Computed values

With GFN1-xTB (tight binding), we obtain for Sn₂Si₃Ge₁₁ (Pm, No. 6) a volume per atom of 24.8 Å³/atom.

Calculations on Mg₅Zn₃Se₆Te₂ (P1, No. 1) with LDA yield a mixing energy relative to Zn₄Se₃Te and Mg₄Se₃Te in the Cm structure of 1.974 meV per atom.

With LDA, we obtain for the (111) facet of Fe₃Ge (Pm3̄m, No. 221) (8.4 Å thick film) (remark: doubtful: it includes the strain energy of another functional's geometry) a surface energy of 2.06 J/m².

Calculations on a 2D sheet of ZrTiTe₂P with GGA-PBE yield a N(E) within ~0.4 eV of E_F of 0.439 states/eV per atom.

Calculations on the Sb_Se defect in TiSnS₃Se (P3m1, No. 156) (1/4 substitution) with PBE+D3(BJ) yield a length of lattice vector a of 3.555 Å, a c of 11.87 Å, an avg. dopant–NN distance (3 neighbors) of 2.888 Å and a relative change in mean atomic volume of 1.340 %.

With GGA-PBEsol, we obtain for a neutral N vacancy in AlN (F-43m) (54-atom cell) (remark: doubtful: the moment doesn't fit the electron count, so bands are partly filled on this k-mesh) a total magnetic moment per cell of 0.784 Bohr magnetons and a highest spin moment of any atom of 0.009 Bohr magnetons.

With GGA-PBEsol, we obtain for the neutral v_Si defect (4-fold site) in YPt₂Si₂ (P4/nmm, No. 129) (relative to the pure elements, supercell of 30 atoms) an E_f of 1.62 eV.

With GGA-PBEsol, we obtain for PtNiGeSi (P21/m) (remark: doubtful: it includes the strain energy of another functional's geometry) a formation energy per atom of -0.54 eV atom⁻¹.

Calculations on the neutral In_Ga defect (6-fold site) in InGaO₃ (Cm, No. 8) (simulation box of 30 atoms) with GGA-PBEsol yield an average outward breathing displacement of the defect's nearest neighbours of 0.128 Å and a maximum host-atom displacement of 0.197 Å.

With PW91, we obtain for the B_Si defect in Ge₃Si (R3̄m, No. 166) (1/8 substitution) a theoretical ε(lowest unoccupied) − ε(highest occupied) of 0.000 eV.

With r²SCAN, we obtain for RuFe2Ni (P4/mmm) (remark: doubtful: the average over energy may be far from the value at the Fermi level itself, and can even change the other way) a N(E) within ~0.4 eV of E_F of 1.059 states/eV per atom and a degree of spin polarisation around E_F of -21.03 %.

With optB88-vdW, we obtain for the neutral v_S defect (next to 3 Pt) in TaPt₃S₂Se₆ (Pm, No. 6) (relative to the pure elements, supercell of 36 atoms) (remark: doubtful: it includes the strain energy of another functional's geometry) an E_f of 1.95 eV.

With GGA-PBEsol, we obtain for fcc Ru a N(E) within ~0.4 eV of E_F of 1.061 states/eV per atom, a G_VRH of 205.2 GPa, a Hill-averaged Young's modulus of 513.4 GPa, an elastic modulus C11 of 521.0 GPa, an elastic modulus C12 of 255.3 GPa and an elastic modulus C44 of 274.5 GPa. When Ru (P63/mmc) is measured, the shear modulus is 190.9 GPa (single crystal, 295 K). When Ru (hcp, P63/mmc) is measured, the Young's modulus is 414 GPa (293 K, static).

Calculations on the Mn_Ru defect in half-Heusler TaRuSb (1/8 substitution) with GGA-PBEsol (remark: doubtful) yield a substitutional energy of 0.91 eV.

With vdW-DF-cx, we obtain for the Nb_Ti defect in TiSiC₂ (P6₃mc, No. 186) (1/8 substitution) (remark: doubtful: it includes the strain energy of another functional's geometry) a substitutional energy of 0.84 eV.

Calculations on the (11-20) surface of SnGeSSe (R3m) (8.0 Å film) with r²SCAN yield a CBM depth below vacuum of 3.84 eV.

With PBE+D3(BJ), we obtain for NbWS₂Se₂ (Cm, No. 8) a length of lattice vector a of 12.20 Å, a lattice constant b of 3.297 Å, a c of 5.722 Å, a mass density of 7.284 g/cm3, a mean nearest-neighbour distance of 2.460 Å and a cell angle beta (conventional cell) of 98.96 °.

Calculations on the neutral Sb_Se defect (6-fold site) in rhombohedral Sb₂Se₃ (simulation box of 35 atoms) with LDA yield a theoretical ε(lowest unoccupied) − ε(highest occupied) of 0.000 eV.

With GGA-PBE, we obtain for the (001) facet of Te (Pm3̄m, No. 221) (6.4 Å thick film) a theoretical band gap E_g of 0.00 eV. As measured, bulk Te (hexagonal, P3121) has a band gap of 0.34 eV.

With GGA-PBE, we obtain for the Cs_Rb defect in rock-salt RbF (Fm3̄m, No. 225) (1/16 substitution) a length of lattice vector a of 5.769 Å, an avg. dopant–NN distance (6 neighbors) of 2.963 Å and a relative change in mean atomic volume of 1.373 %.

Calculations on the Te_I defect in SbSeI (Pnma, No. 62) (1/8 substitution) with LDA (remark: doubtful) yield a total magnetic moment per cell of 0.470 Bohr magnetons and a highest spin moment of any atom of 0.108 Bohr magnetons.

With GGA-PBEsol, we obtain for the Br_S defect in Mg₃ZnS₂Te₂ (Cmm2, No. 35) (1/8 substitution) a theoretical widest gap in the density of states around E_F of 1.441 eV and a theoretical ε(lowest unoccupied) − ε(highest occupied) of 0.000 eV.

With GGA-PBE, we obtain for a 2D sheet of InGaSeTe (remark: doubtful) an ionisation energy of 5.40 eV.

With r2SCAN+D3(BJ), we obtain for a 2D sheet of Sb₄Se₃Te₃ (Cm, No. 8) (1-layer) (remark: doubtful) a CBM depth below vacuum of 4.48 eV.